Computed values

## Mo2As2O in No. 166, (0001) slab, 6.3-Å-thick slab
PBE results
density of states within about 0.2 eV of the Fermi energy: 0.997 states/eV per atom

## willemite-II Si3N4 in I-43d, neutral Si vacancy, 28-atom cell, N-rich
PBEsol results
remark: doubtful: it includes the strain energy of another functional's geometry
defect formation energy: 8.00 eV

## Ge4BiSb3Se10 in Pm
LDA results
remark: doubtful: it includes the strain energy of another functional's geometry
ΔE_f: -0.21 eV atom⁻¹

## Ti2Co3Al3 in No. 160
EAM (force field) results
V/N: 14.9 A^3/atom

## Sb4SeSTe4 in No. 6, nanosheet, layer count 1
SevenNet-l3i5+D3(BJ) (machine-learned potential) results
ΔE_f: -0.11 eV atom⁻¹

## Y3Sc2InP6 in No. 156, neutral Y vacancy defect (Vac(Y)) (site 3 of 3), vs. pure elements, 48 atoms/cell
r2SCAN+D3(BJ)-ATM results
defect formation energy: 6.81 eV

## WGeSi in No. 63, (010) slab, 12.1-Å-thick slab
r2SCAN+rVV10 results
remark: doubtful: it includes the strain energy of another functional's geometry
specific surface energy: 2.30 J m-2

## CdCl2-type NiI2, nanosheet, layer count 1
PBEsol results
remark: not the ground state
largest single-site spin moment (m_max): 1.257 μ_B

## Ga2Al2P3Cl3 in No. 5, (100) slab, 5.1-Å-thick slab
PBEsol results
specific surface energy: 0.54 J m-2

## FeCo4 in No. 12, (100) slab, 10.7-Å-thick slab
PBEsol results
density of states within about 0.2 eV of the Fermi energy: 1.011 states/eV per atom
spin polarization P close to the Fermi level: -65.03 %
largest single-site spin moment (m_max): 2.581 μ_B

## GaSbP6 in R3m, (11-20) surface, 18.2 Å film
PET-OMAD-S (machine-learned potential) results
specific surface energy: 0.38 J m-2

## IrCuAl2 in P63mc, (10-10) surface, 3.6 Å film
PET-OMat-S (machine-learned potential) results
specific surface energy: 2.01 J m-2

## TiSiC2 in P3m1, (11-20) surface, 4.9 Å film
PBE results
average nearest-neighbor distance: 1.874 Å
extent of the slab's atomic coordinates along the surface normal: 3.467 Å
shortest nearest-neighbor distance: 1.797 Å

## Si2CGe in No. 186
PBEsol+D3 results
density of states within about 0.4 eV of the Fermi energy: 0.209 states/eV per atom

## GaAlSb2 in No. 8
PBE results
shortest nearest-neighbor distance: 2.691 Å

## Co2GeSi in No. 12, (100) slab, 17.3-Å-thick slab
r2SCAN results
density of states within about 0.2 eV of the Fermi energy: 0.550 states/eV per atom

## GaAl3N4 in Pmc21, neutral H interstitial, 32-atom cell
LDA results
remark: doubtful: the moment doesn't fit the electron count, so bands are partly filled on this k-mesh
net magnetic moment of the simulation cell (spin only): 0.624 μ_B
largest single-site spin moment (m_max): 0.211 μ_B

## WS2 in No. 194, nanosheet, layer count 3
LDA results
EA: 4.26 eV
measured: WS2 (R3m): electron affinity = 3.62 eV (film, 1 layer, inverse photoemission with UPS)

## TiSnS3Se in No. 156, Br replacing Se (Br(Se)), 1 out of 4
r2SCAN results
remark: doubtful: it includes the strain energy of another functional's geometry
substitution energy E_sub: -0.48 eV

## InGaZnO4 in R3m, Hg substituting for Ga, 1 in 4
PBEsol results
lattice parameter along the a axis: 3.376 Å
lattice constant c: 25.80 Å
average distance from the dopant site to its 5 nearest neighbors: 2.153 Å
per-atom volume change ΔV/V_0: 3.573 %

## rhombohedral BaTiO3 in R3m
PBEsol results
lattice parameter along the a axis: 5.649 Å
lattice constant c: 6.945 Å
measured: a = 5.654, c = 6.954 Å (diffraction)

## NiAs-type SnCu, (10-10) slab, 14.3-Å-thick slab
LDA results
remark: doubtful: it includes the strain energy of another functional's geometry
specific surface energy: 1.02 J m-2

## AlGa5Se3S3, neutral Ga vacancy defect (Vac(Ga)) (next to 1 Al, 2 S and 1 Se) in a sheet, periodic cell with 36 atoms
LDA results
remark: doubtful
workfunction: 5.71 eV

## YSc2AlN4 in Pmmm, O substituting for N (next to 2 Al and 4 Sc), 1 in 16
SevenNet-0 (machine-learned potential) results
substitution energy E_sub: -3.03 eV

## PdAuSn8 in No. 21, (010) slab, 11.5-Å-thick slab
PBEsol results
average nearest-neighbor distance: 2.771 Å
extent of the slab's atomic coordinates along the surface normal: 8.535 Å
shortest nearest-neighbor distance: 2.731 Å

## CuInPI in No. 160, (11-20) slab, 10.3-Å-thick slab
PBEsol results
remark: doubtful: it includes the strain energy of another functional's geometry
specific surface energy: 0.49 J m-2

## FeNiSe2 in P-3m1
MACE-MPA-0 (machine-learned potential) results
remark: without LO-TO splitting
highest Γ-point phonon frequency: 170 cm⁻¹

## Ge3Si in P3m1, (11-20) surface, 5.9 Å film, hydrogen-capped
PBEsol results
EA: 3.07 eV

## SrCaTi2O6 in I-42m, (100) surface, 5.4 Å film
PBEsol results
EA: 2.38 eV

## In3GaSe3S in P3m1, neutral S vacancy, 32-atom cell
PBE+D3(BJ) results
average nearest-neighbor outward relaxation at the defect site: 0.355 Å
largest displacement magnitude among host-lattice atoms: 0.764 Å

## Ni3Te2 in P21/m, (010) surface, 7.6 Å film
PBE results
average nearest-neighbor distance: 2.453 Å
extent of the slab's atomic coordinates along the surface normal: 6.217 Å
shortest nearest-neighbor distance: 2.408 Å

## A15 Nb3Pt in Pm-3n
r2SCAN+rVV10 results
calculated bandgap: 0.00 eV
measured: band gap = 0 eV (A15, a metal, no gap)